Within DFT-LDA, GaInAsBi in P3m1 (remark: doubtful) is found to have an elastic stiffness c44 of 19.68 GPa, a Voigt-Reuss-Hill Poisson ratio ν_VRH of 0.295, a longitudinal wave speed cL in a polycrystal of 3.585 km s⁻¹, a transverse sound velocity vt of the polycrystalline aggregate of 1.931 km s⁻¹ and an elastic-constant Debye temperature TD of 209.5 K.

Within PET-OMAD-S (machine-learned potential), anti-K2NiF4-type Bi2Ca4O is found to have an elastic stiffness c44 of 24.44 GPa, a Voigt-Reuss-Hill Poisson ratio ν_VRH of 0.233, a longitudinal wave speed cL in a polycrystal of 3.985 km s⁻¹, a transverse sound velocity vt of the polycrystalline aggregate of 2.352 km s⁻¹ and an elastic-constant Debye temperature TD of 262.9 K.

Within GGA-PBE, blue gold (In2Au) is found to have an elastic stiffness c44 of 17.56 GPa, a Voigt-Reuss-Hill Poisson ratio ν_VRH of 0.365, a longitudinal wave speed cL in a polycrystal of 2.896 km s⁻¹, a transverse sound velocity vt of the polycrystalline aggregate of 1.336 km s⁻¹ and an elastic-constant Debye temperature TD of 152.9 K. In experiments on it, the Debye temperature is 187 K (CaF2 type, calorimetric, from 1.4-4.2 K heat capacity, low-temperature calorimetry).

SrInN in P4_2/mmc, tetragonal was studied in PET-MAD-S 1.6 (machine-learned potential), where its elastic stiffness c44 equals 33.57 GPa, its Voigt-Reuss-Hill Poisson ratio ν_VRH equals 0.258, its longitudinal wave speed cL in a polycrystal equals 4.401 km s⁻¹, its transverse sound velocity vt of the polycrystalline aggregate equals 2.514 km s⁻¹ and its elastic-constant Debye temperature TD equals 299.2 K.

Within PET-MAD-S 1.6 (machine-learned potential), Cu2AuAsTe4 in P-42m, tetragonal is found to have an elastic stiffness c44 of 10.18 GPa.

BiAgPI in R3m, rhombohedral was studied in MACE-MPA-0+D3(BJ) (machine-learned potential), where its elastic stiffness c44 equals 9.54 GPa, its Voigt-Reuss-Hill Poisson ratio ν_VRH equals 0.403, its longitudinal wave speed cL in a polycrystal equals 2.668 km s⁻¹, its transverse sound velocity vt of the polycrystalline aggregate equals 1.077 km s⁻¹ and its elastic-constant Debye temperature TD equals 122.4 K.

Within PET-MAD-S 1.6 (machine-learned potential), Al3GaB2N6 in P3m1, trigonal is found to have an elastic stiffness c44 of 119.3 GPa, a Voigt-Reuss-Hill Poisson ratio ν_VRH of 0.285, a Vickers hardness predicted by an empirical model of 17.75 GPa, a longitudinal wave speed cL in a polycrystal of 10.00 km s⁻¹, a transverse sound velocity vt of the polycrystalline aggregate of 5.483 km s⁻¹ and an elastic-constant Debye temperature TD of 872.6 K.

Within GGA-PBEsol, Rh2Sb in Fm-3m, cubic is found to have an elastic stiffness c44 of 52.17 GPa, a Voigt-Reuss-Hill Poisson ratio ν_VRH of 0.359, a longitudinal wave speed cL in a polycrystal of 5.019 km s⁻¹, a transverse sound velocity vt of the polycrystalline aggregate of 2.355 km s⁻¹ and an elastic-constant Debye temperature TD of 303.0 K.

Within GGA-PBEsol, SnGeS2 in P4/mmm (remark: doubtful) is found to have an elastic stiffness c44 of 22.39 GPa, a Voigt-Reuss-Hill Poisson ratio ν_VRH of 0.260, a longitudinal wave speed cL in a polycrystal of 4.810 km s⁻¹, a transverse sound velocity vt of the polycrystalline aggregate of 2.740 km s⁻¹ and an elastic-constant Debye temperature TD of 326.6 K.

Within GGA-PBEsol, ordered CuS0.5Se0.5 in P-6m2, hexagonal is found to have an elastic stiffness c44 of -5.57 GPa.

W in Im-3m was studied in LAK, where its elastic stiffness c44 equals 139.4 GPa, its Voigt-Reuss-Hill Poisson ratio ν_VRH equals 0.287, its longitudinal wave speed cL in a polycrystal equals 5.192 km s⁻¹, its transverse sound velocity vt of the polycrystalline aggregate equals 2.836 km s⁻¹ and its elastic-constant Debye temperature TD equals 372.4 K. Measurements on it find a C44 of 160.8 GPa (bcc, 298 K), a Poisson's ratio of 0.28 (bulk), a longitudinal speed of sound of 5.41 km/s (bulk (plate) velocity, drawn), a transverse speed of sound of 2.89 km/s (ultrasonic) and a Debye temperature of 310 K (bcc, mean value).

rock-salt yttrium monosulfide in Fm-3m, cubic was studied in PW91, where its elastic stiffness c44 equals 23.79 GPa, its Voigt-Reuss-Hill Poisson ratio ν_VRH equals 0.293, its longitudinal wave speed cL in a polycrystal equals 5.718 km s⁻¹, its transverse sound velocity vt of the polycrystalline aggregate equals 3.095 km s⁻¹ and its elastic-constant Debye temperature TD equals 371.7 K. Experimentally, YS (Fm-3m) has a C44 of 30 GPa, a Poisson's ratio of 0.284 (single crystal, isotropic average of ultrasonic single-crystal elastic constants), a longitudinal speed of sound of 5.794 km/s (single crystal, isotropic average of ultrasonic single-crystal elastic constants), a transverse speed of sound of 3181 m/s (NaCl type, polycrystal) and a Debye temperature of 370 K (from elastic constants, calculated from measured sound velocities, sound velocity).

Within PET-MAD-S 1.6 (machine-learned potential), ordered Cd0.375Hg0.625S in P3m1, trigonal is found to have an elastic stiffness c44 of 10.62 GPa.

Within GGA-PBE, CoMgO2 in P3m1, trigonal (on the lattice of MgMnO2) is found to have an elastic stiffness c44 of 37.17 GPa and a maximum local spin moment of 2.541 μ_B.

Within EAM (force field), Au5Pd3 in P4mm, tetragonal is found to have an elastic stiffness c44 of 52.30 GPa.

Within SevenNet-l3i5 (machine-learned potential), TeMoO6 in P4mm is found to have an elastic stiffness c44 of 59.31 GPa, a Voigt-Reuss-Hill Poisson ratio ν_VRH of 0.218, a longitudinal wave speed cL in a polycrystal of 7.736 km s⁻¹, a transverse sound velocity vt of the polycrystalline aggregate of 4.643 km s⁻¹ and an elastic-constant Debye temperature TD of 630.1 K.

Within GFN1-xTB (tight binding), dhcp Pd in P63/mmc is found to have an elastic stiffness c44 of 14.83 GPa.

PtKCsCl3Br3 in R3m, rhombohedral (on the lattice of CsRbPtCl3Br3) was studied in PET-MAD-S 1.6 (machine-learned potential), where its elastic stiffness c44 equals 5.42 GPa.

Within MACE-MPA-0 (machine-learned potential), NaCdO2 in P4/mmm, tetragonal is found to have an elastic stiffness c44 of 20.94 GPa.

Within EAM (force field), α-cobalt in P6_3/mmc, hexagonal is found to have an elastic stiffness c44 of 65.09 GPa, a Voigt-Reuss-Hill Poisson ratio ν_VRH of 0.342, a longitudinal wave speed cL in a polycrystal of 5.621 km s⁻¹, a transverse sound velocity vt of the polycrystalline aggregate of 2.754 km s⁻¹ and an elastic-constant Debye temperature TD of 412.4 K. In experiments on Co (P63/mmc), the C44 is 75.3 GPa (hcp, single crystal, 298 K), the Poisson's ratio is 0.31 (polycrystal, 295 K), the longitudinal speed of sound is 5.73 km/s (298 K), the transverse speed of sound is 3000 m/s and the Debye temperature is 445 K (hcp).

Ga3PAsSb in P3m1 was studied in DFT-LDA (remark: doubtful), where its elastic stiffness c44 equals 37.13 GPa, its Voigt-Reuss-Hill Poisson ratio ν_VRH equals 0.263, its Vickers hardness predicted by an empirical model equals 5.892 GPa, its longitudinal wave speed cL in a polycrystal equals 4.823 km s⁻¹, its transverse sound velocity vt of the polycrystalline aggregate equals 2.735 km s⁻¹ and its elastic-constant Debye temperature TD equals 317.6 K.

Within SevenNet-0 (machine-learned potential), Al3BiO6 in R3, rhombohedral is found to have an elastic stiffness c44 of 70.85 GPa, a Voigt-Reuss-Hill Poisson ratio ν_VRH of 0.276, a longitudinal wave speed cL in a polycrystal of 6.561 km s⁻¹, a transverse sound velocity vt of the polycrystalline aggregate of 3.650 km s⁻¹ and an elastic-constant Debye temperature TD of 558.5 K.

Cu2SbBi in P-6m2, hexagonal was studied in PET-OMat-S (machine-learned potential), where its elastic stiffness c44 equals 25.95 GPa, its Voigt-Reuss-Hill Poisson ratio ν_VRH equals 0.365, its longitudinal wave speed cL in a polycrystal equals 3.319 km s⁻¹, its transverse sound velocity vt of the polycrystalline aggregate equals 1.530 km s⁻¹ and its elastic-constant Debye temperature TD equals 186.7 K.

Within EAM (force field), Ni3Pt4Fe in P4mm, tetragonal is found to have an elastic stiffness c44 of 93.00 GPa, a Voigt-Reuss-Hill Poisson ratio ν_VRH of 0.375, a longitudinal wave speed cL in a polycrystal of 4.201 km s⁻¹, a transverse sound velocity vt of the polycrystalline aggregate of 1.878 km s⁻¹ and an elastic-constant Debye temperature TD of 270.6 K.